MgCdPbZnSe4 (I-4), +2% uniaxial strain along [110], other dimensions held
functional: HSE06
calculated band gap: 1.93 eV

GaAsS₄ (I4̄), 4.5 GPa
functional: HSE06
calculated band gap: 2.34 eV

cubic CsCdCl3 (Pm-3m), +1.5% biaxial strain in the (001) plane
functional: PBEsol+D3
volume: 28.3 Å³/atom
expt.: unstrained CsCdCl3 (Pm-3m): volume = 28.12 Å³/atom (diffraction)

BaCa₂PAs (P4mm)
functional: r²SCAN
volume: 36.4 Å³/atom

wurtzite-derived Zn₂PN₃
functional: r²SCAN
calculated band gap: 3.12 eV
expt.: optical gap = 3.7 eV (at an unstated temperature, by diffuse reflectance spectroscopy, on a powder)

Ru2AuAl3 (Cmmm)
functional: r²SCAN
lattice constant a: 4.207 Å
lattice constant b: 12.74 Å
lattice constant c: 3.109 Å
density: 9.570 g/cm³
mean distance to the nearest neighbour: 2.576 Å

MgCd2HgS2Se2 (Pm)
functional: mBEEF
remark: doubtful
hole mass (harmonic mean over directions): 0.366 m_e

NbAlCo4 (F-43m)
functional: LDA
net magnetic moment: 0.00 μB/atom